Calculated properties

At the r2SCAN level, K4SnO4 (space group P-1) shows a net magnetization of 0.00 μB/atom.
According to r2SCAN, the (100) cubic La surface (space group No. 229) has an electron work function of 2.58 eV. In the lab, La (P63/mmc) shows a work function of 3.5 eV (photoelectric measurement).
At the r2SCAN level, hexagonal BaNbS3 (space group No. 194) shows a density ρ of 4.57 g cm⁻³, a formation energy ΔEcp relative to the most competing phases of 18 meV atom⁻¹, an energy of cohesion of 5.21 eV atom⁻¹ and a DOS at the Fermi level of 0.27 per eV per atom.
At the VASP (PBEsol) level, InAs doped to 10^19.5 cm⁻³ with zinc, grown at 750 °C in 10^−1 bar of hydrogen with the anion chemical potential a fraction 0.6 of the way from the anion-poor to the anion-rich limit, and subsequently annealed at 400 °C shows a log10 of the hole concentration in cm⁻³ of 19.50, a log10 of the compensating charge density in cm⁻³ of 15.48, a log₁₀ of the solute saturation concentration in cm⁻³ of 20.81 and a chemical-potential supersaturation of -0.493 eV.
At the vdW-DF3-opt2 level, BaBiO2I (space group Cmcm) shows a density ρ of 6.74 g cm⁻³ and a formation energy ΔEcp relative to the most competing phases of -83 meV atom⁻¹.
According to our DFT code (r2SCAN), Al-doped GeO2 (10^19.8 cm⁻³) grown at 950 °C with an anion share of 1 has an EF(300 K) of 0.0182 eV, a log10 of the compensating charge density in cm⁻³ of 13.1, a log₁₀ of the solute saturation concentration in cm⁻³ of 20.38 and a chemical-potential supersaturation of -0.357 eV.
At the r2SCAN+rVV10 level, monoclinic SrMo2N3 (space group No. 12) shows a net magnetization of 0.00 μB/atom.
At the r2SCAN level, SrRh2 (space group Fd-3m) shows a density ρ of 8.56 g cm⁻³, a formation energy ΔEcp relative to the most competing phases of -57 meV atom⁻¹, an energy of cohesion of 4.49 eV atom⁻¹ and a DOS at the Fermi level of 0.81 per eV per atom. Measurements on it find a density of 8.605 g/cm³ (Cu2Mg type (C15)).
At the PBEsol level, Os3IrB4 (space group Fmm2) shows an E_f of -0.23 eV atom⁻¹.
At the r2SCAN level, the (111) cubic Zr2TcOs surface (space group No. 225) shows a specific surface energy of 2.69 J/m^2.
At the r2SCAN+rVV10 level, the (001) tetragonal Be2Al3As3I4 surface (space group No. 113) shows a VBM depth below vacuum (semi-local functional) of 5.18 eV and an EA (semi-local DFT) of 3.19 eV.
At the r2SCAN level, spinel ZnCo2O4 shows a net magnetization of 0.00 μB/atom.
At the r2SCAN+rVV10 level, rhombohedral NiHf2Te2 (space group No. 160) shows a volume per atom of 24.7 Å3/atom.
At the r2SCAN+rVV10 level, monoclinic Pb2PdBr6 (space group No. 14) shows an E_f of -0.84 eV atom⁻¹.
At the r2SCAN level, Al3BO6 (space group Pmn21) shows a volume per atom of 8.4 Å3/atom.
At the band alignment (HSE06, as a correction to r2SCAN+rVV10) level, the (111) cubic Rb2SiCl6 surface (space group No. 225) (against: GaAs) shows a ΔEc relative to GaAs (HSE06) of 1.00 eV, a HSE06 VBO for holes coming from GaAs of 1.98 eV and a lower of the HSE06 electron and hole injection barriers from GaAs of 1.00 eV.
At the r2SCAN+rVV10 level, monoclinic TaS2Cl2 (space group No. 12) shows a net magnetization of 0.00 μB/atom.
At the PBEsol level, the AlIn3Sb4 structure under an imposed strain of +1.15% shows an energy relative to the phase-separated binaries of 4.7 meV atom⁻¹.
At the r2SCAN level, orthorhombic GdIrSb (space group No. 62) shows an E_f of -0.97 eV atom⁻¹.
At the PBE level, a Σ5(210) Cu bicrystal with B and Y at the boundary shows a work per unit area to separate the interface into two free surfaces of 2.57 J/m^2, a ΔE_seg of -1.72 eV per solute, an E_seg of the least bound solute of -1.61 eV and a GB expansion δz of 1.14 Å.
At the DFT code (LDA) level, the Ca contact to GaP(110) via H-capped 2-atomic-layer AlP shows an n-type Schottky barrier height of 0.898 eV, a log₁₀ of the areal density of midgap states of 13.18 per eV and cm² and a work per unit area to separate the interface into two free surfaces of 2.23 J/m^2.
At the r2SCAN level, the (114) surface of Nd3Cu4Ge4 (space group Immm) shows an electron work function of 3.75 eV.
According to r2SCAN+rVV10, the (201) surface of brannerite-type ZnV2O6 (space group C2/m) has a valence band maximum below the vacuum level of 8.45 eV.
At the r2SCAN+rVV10 level, the (010) orthorhombic ZnSnS3 surface (space group No. 36) shows a valence band maximum below the vacuum level of 6.70 eV.
According to r2SCAN, tetragonal ZrFe2Si2 (space group No. 139) has a largest atomic magnetic moment of 2.56 μ_B, a spontaneous magnetization of 0.00 T, an abs((N_↑ − N_↓)/(N_↑ + N_↓)) at EF of 0.0 % and a FM stabilisation energy against the most favourable competing order of -14 meV per magnetic atom.
According to r2SCAN, rhombohedral Cs20K6Si6O25 (space group No. 148) (non-spin-polarized) has a density ρ of 4.10 g cm⁻³ and an energy of cohesion of 4.13 eV atom⁻¹.
At the PBEsol level, orthorhombic KSc2F7 (space group No. 65) shows a net magnetization of 0.00 μB/atom.
At the HSE06+D3 level, 1T-GeI2 shows a computed Eg of 2.50 eV. When it is measured, the band gap is 2.59 eV (optical measurement).
At the B3LYP level, orthorhombic CuZn2AlS4 (space group No. 62) shows a computed smallest direct band-gap energy Eg,dir of 3.20 eV and a density ρ of 3.53 g cm⁻³.
According to r2SCAN, magnesiotaaffeite-2N'2S (Mg3BeAl8O16) has an E_f of -3.25 eV atom⁻¹.
At the PBE level, the (041) orthorhombic IrBe surface (space group No. 63) shows an electron work function of 4.87 eV.
According to VASP (PBEsol), aluminum-doped GeO2 containing 45 mol% SnO2, with a dopant concentration of 10^20 cm⁻³, after growth in 10^−4 bar of hydrogen at 700 °C and anion share 1 (remark: hydrogen from H2 or its compound with the anion, whichever gives it the lower chemical potential) has an EF(300 K) of 0.00709 eV, a log10 of the compensating charge density in cm⁻³ of 14.39 and a chemical-potential supersaturation of 0.167 eV.